{"formula": "lithium orthotantalate", "sg": "#15", "xc": "r²SCAN", "formation energy [eV/atom]": -2.70}
{"formula": "silver tantalate", "sg": "#167", "observed": "AgTaO3 (perovskite type): density = 9.244 g/cm³ (X-ray cell volume)", "xc": "r²SCAN+rVV10", "density [g/cm³]": 9.32, "energy above competing phases [meV/atom]": -7, "cohesive energy [eV/atom]": 6.28}
{"formula": "BaCrCsF6", "sg": "#186", "xc": "r²SCAN+U", "remark": "the magnetic order is undecided", "magnetic moment [μB/atom]": 0.33}
{"formula": "lithium metaborate", "sg": "#33", "xc": "an optimally tuned hybrid (PBE-based)", "calculated excess of the least direct gap over the band gap, by the optimally tuned hybrid [eV]": 0.34, "tuned share of exact exchange at short range [%]": 35.8, "spread of the Wannier function that it's tuned on [Å²]": 1.84}
{"formula": "Br5Re3S2", "sg": "#146", "xc": "r²SCAN+rVV10", "density [g/cm³]": 5.81, "energy above competing phases [meV/atom]": 44, "cohesive energy [eV/atom]": 4.27}
{"formula": "Fe3NZn", "sg": "#166", "xc": "r²SCAN", "density [g/cm³]": 7.38, "energy above competing phases [meV/atom]": 14, "cohesive energy [eV/atom]": 4.11, "states at Fermi level [per eV per atom]": 0.59}
{"formula": "Br6MoRb", "sg": "#166", "xc": "r²SCAN+rVV10", "largest atomic moment [μB]": 0.81, "magnetisation [T]": 0.05, "lead of parallel spins over the best other order [meV per magnetic atom]": 2}
{"formula": "CsFeO2", "sg": "#46", "xc": "HSE", "magnetic moment [μB/atom]": 0.00}
{"formula": "ferric arsenate", "sg": "#7", "observed": "FeAsO4 (P21/c): formation enthalpy = -899 kJ/mol (298.15 K, calorimetry)", "xc": "GGA-PBE", "formation energy [eV/atom]": -1.20}
{"formula": "Ba2P2TeS5", "sg": "P-1", "xc": "HSE", "calculated band gap [eV]": 2.69}
{"formula": "CrF5FrRa", "sg": "#139", "xc": "r²SCAN+U+rVV10", "volume [Å³/atom]": 20.6}
{"formula": "KVWCl6", "sg": "P3", "xc": "r²SCAN+U", "density [g/cm³]": 3.01, "energy above competing phases [meV/atom]": 15}